When trigonal CsK₂I₃ (space group P3̄m1, No. 164) is calculated with PET-MAD-S 1.6+D3(BJ) (machine-learned potential), the elastic constant C44 is 11.36 GPa, the ν (Hill average) is 0.275, the longitudinal wave speed cL in a polycrystal is 2.425 km s⁻¹, the polycrystalline transverse sound velocity is 1.351 km s⁻¹ and the θD from the mean sound velocity is 124.2 K.

We ran HISS on triclinic C₁₈H₁₆N₂O₄ (space group P1̄, No. 2) (at 1.5 GPa) (remark: doubtful) and found that its electron effective mass m* is 2.62 m₀.

We ran r2SCAN meta-GGA on MgCu2-type HfMo₂ and found that its lowest optical-branch frequency at the BZ center (negative for an imaginary mode) is 142.7 cm^-1.

When tetragonal Ru₂Cu₇Al₃ (space group I4̄m2, No. 119) (+3% biaxial strain in the (001) plane) is calculated with r2SCAN meta-GGA, the electronic density of states near the Fermi level (within about 0.4 eV) is 0.393 states/eV per atom, the spin polarization near the Fermi level is -6.99 %, the largest atomic spin magnetic moment is 0.696 Bohr magnetons, the E_strain is 4.413 meV atom⁻¹ and the average in-plane stress (tensile positive) is 1.767 GPa.

We ran DFT (PBEsol) on hexagonal Nb₂Sn (space group P6₃/mmc, No. 194) and found that its E_form is -0.07 eV/atom.

We ran SevenNet-0 (machine-learned potential) on orthorhombic Ir₃Pt₄ (space group Imm2, No. 44) and found that its shear modulus (VRH average) is 54.06 GPa, its Young's modulus (Voigt–Reuss–Hill average) is 151.9 GPa, its ν (Hill average) is 0.405, its longitudinal wave speed cL in a polycrystal is 4.009 km s⁻¹, its polycrystalline transverse sound velocity is 1.601 km s⁻¹ and its θD from the mean sound velocity is 217.7 K.

We ran LDA (VWN) on orthorhombic Ag₉Cu (space group Pmmm, No. 47) (remark: doubtful: the k-mesh, or the interpolation on it, may be too coarse) and found that its electronic density of states near the Fermi level (within about 0.2 eV) is 0.256 states/eV per atom.

We ran DFT (PBEsol) on monoclinic Cu₂HgGeSeTe₃ (space group Cm, No. 8) (-1.2% biaxial strain in the (001) plane) and found that its electronic density of states near the Fermi level (within about 0.2 eV) is 0.080 states/eV per atom, its E_strain is 1.531 meV atom⁻¹ and its average in-plane stress (tensile positive) is -0.741 GPa.

We ran TM on trigonal TlRuCrO₆ (space group P312, No. 149) and found that its electronic density of states near the Fermi level (within about 0.4 eV) is 0.558 states/eV per atom, its spin polarization near the Fermi level is 45.46 % and its largest atomic spin magnetic moment is 2.071 Bohr magnetons.

In the lab, unstrained MgGeO3 (Pbca) shows an optical gap of 5.68 eV (polycrystal, 295 K, diffuse reflectance). When orthorhombic MgGeO₃ (space group Pbca, No. 61) (-2.25% biaxial strain in the (001) plane) is calculated with DFT (PBEsol), the theoretical min. direct gap is 3.100 eV.

When monoclinic MnNi₆ (space group C2/m, No. 12) (on the lattice of MnFe6) is calculated with HISS, the electronic density of states near the Fermi level (within about 0.2 eV) is 0.292 states/eV per atom, the spin polarization near the Fermi level is -31.56 % and the largest atomic spin magnetic moment is 3.853 Bohr magnetons.

We ran r2SCAN meta-GGA on trigonal LaBiCu₂O₄ (space group P3̄m1, No. 164) and found that its atomic volume is 17.7 Å³/atom.

When hexagonal RbSc₂TlSe₄ (space group P6̄m2, No. 187) (on the lattice of RbY2TlSe4) is calculated with HSE06 hybrid DFT, the theoretical band gap Eg is 2.12 eV.

When tetragonal CrAu₂ (space group I4/mmm, No. 139) (-1.2% uniaxial strain along [001]) is calculated with HSE06 hybrid DFT, the electronic density of states near the Fermi level (within about 0.4 eV) is 0.270 states/eV per atom and the largest atomic spin magnetic moment is 3.923 Bohr magnetons.

When tetragonal Ti₂Au₂AlGa (space group P4̄m2, No. 115) is calculated with DFT (PBEsol), the elastic constant C13 is 107.2 GPa, the elastic constant C33 is 179.2 GPa, the elastic constant C44 is 71.09 GPa, the ν (Hill average) is 0.319, the longitudinal wave speed cL in a polycrystal is 4.782 km s⁻¹ and the polycrystalline transverse sound velocity is 2.468 km s⁻¹.

Experiment gives LaSb (NaCl type, Fm-3m) a formation enthalpy of -70.8 kcal/mol, or -1.54 eV/atom. When CsCl-type LaSb (space group Pm3̄m, No. 221) is calculated with rSCAN (remark: doubtful: it includes the strain energy of another functional's geometry), the E_form is -1.19 eV/atom.

When cubic SnSiC₄P₈ (space group P4̄3m, No. 215) is calculated with PET-OMat-S (machine-learned potential), the atomic volume is 63.9 Å³/atom.

When Rb2RuI6 (space group Fm-3m) is calculated with HSE06 hybrid DFT, the total magnetic moment per atom is 0.22 μB/atom.

When monoclinic C₃H₆S (space group P2₁/c, No. 14) is calculated with HISS (remark: doubtful), the electron effective mass m* is 4.14 m₀.

When AgCu2In4 (space group R-3m) is calculated with mBEEF, the theoretical band gap Eg is 0.00 eV.

We ran r2SCAN+D3(BJ)-ATM on monoclinic Cu₃Al₂GaSe₆ (space group C2, No. 5) and found that its atomic volume is 21.4 Å³/atom.

When orthorhombic MnCo₂B₄ (space group Immm, No. 71) (spins up-up-down-down) is calculated with rMS-RPBEl, the largest atomic spin magnetic moment is 1.704 Bohr magnetons.

We ran MACE-MPA-0 (machine-learned potential) on tetragonal U₂BiN₂ (space group I4/mmm, No. 139) (+1.6% biaxial strain in the (001) plane) and found that its E_strain is 5.458 meV atom⁻¹ and its average in-plane stress (tensile positive) is 2.808 GPa.

When orthorhombic CdHg₄Se₃STe (space group C222₁, No. 20) (+2% biaxial strain in the (010) plane) is calculated with r2SCAN meta-GGA, the atomic volume is 30.0 Å³/atom.